Calculated properties

[HSE06] HgBeGe2P4 in No. 40: formation energy per atom = -0.1 eV/atom
[PET-OMAD-S (machine-learned potential)] Al5InP2As4 in No. 156: formation energy per atom = -0.4 eV/atom
[mTASK] tetragonal BiOBr in P4/nmm: electron band mass = 0.38 m_e
[PBEsol] hcp Ru in P63/mmc: mean atomic volume = 13 Å^3/atom [observed: volume = 13.57 Å³/atom (diffraction)]